LaFeCoB2 (space group I-4m2, no. 119) by HSE -> calculated VBM–CBM gap 0.00 eV
GaAl5P3As3 (space group Pm, no. 6), neutral As vacancy (V_As) (site 1 of 3), 24-atom cell by PBE0-1/3 -> calculated E_gap (HOMO-LUMO) 0.000 eV
Cd3AsCl2Br (space group Pm, no. 6), neutral Cl interstitial (Cl_i), 28-atom cell by DFT-LDA -> calculated widest band gap in the vicinity of the Fermi level 0.770 eV, calculated E_gap (HOMO-LUMO) 0.000 eV
Mg2AsN3 (space group Cmc21, no. 36), substitutional S impurity at the N site (S_N) (next to 1 As), 1 in 24 by mBEEF -> total magnetization of the cell 0.999 Bohr magnetons, largest atomic spin magnetic moment 0.215 Bohr magnetons
Mg2TiO4 (space group P4122, no. 91), substitutional As impurity at the Mg site (As_Mg) (6-fold site), 1 in 8 by PBEsol+U -> total magnetization of the cell 1 Bohr magnetons, largest atomic spin magnetic moment 0.849 Bohr magnetons
NiFe2Se4 (space group C2/m, no. 12) by PET-OMat-S (machine-learned potential) -> volume per atom 16.6 A^3/atom
Ni5SiSe2 (space group I4/mmm, no. 139) by r2SCAN+D3(BJ) -> density of states within about 0.4 eV of the Fermi energy 0.541 states/eV per atom
KNaZnO2 (space group C2/c, no. 15) by HSE -> volume per atom 15.1 A^3/atom [experimental value: KNaZnO2 (P21/c): volume 15.13 Å³/atom (diffraction)]
(110) Pd2InAl surface (space group P4/mmm, no. 123), 13.0 Å film by HSE -> calculated VBM–CBM gap 0.00 eV
(110) Ta3Pt4 surface (space group I4/mmm, no. 139), 9.5 Å film by GGA-PBEsol -> surface energy γ 2.11 J m⁻²
HfPtGe (space group P31m), neutral Hf vacancy, 27-atom cell by r²SCAN -> mean outward relaxation of the nearest neighbours around the defect -0.025 Å, largest host-atom relaxation distance 0.548 Å
(100) Ba2CdP2 surface (space group Cmc21, no. 36), 8.9 Å film by optPBE-vdW -> IP 3.51 eV
ScPd7Ga2 (space group I4/mmm, no. 139) by PET-OMAD-S (machine-learned potential) -> volume per atom 15.8 A^3/atom
ZrReS4, substitutional Ta impurity at the Re site (Ta_Re) in a sheet, 1 in 6 by GGA-PBEsol -> electron affinity 5.67 eV
Os2B3 (space group P63/mmc), (10-10) surface, 5.1 Å film by HSE (remark: doubtful: it includes the strain energy of another functional's geometry) -> surface energy γ 2.96 J m⁻²
(101) CoAu5 surface (space group P4/mmm, no. 123), 11.1 Å film by r²SCAN -> workfunction 5.05 eV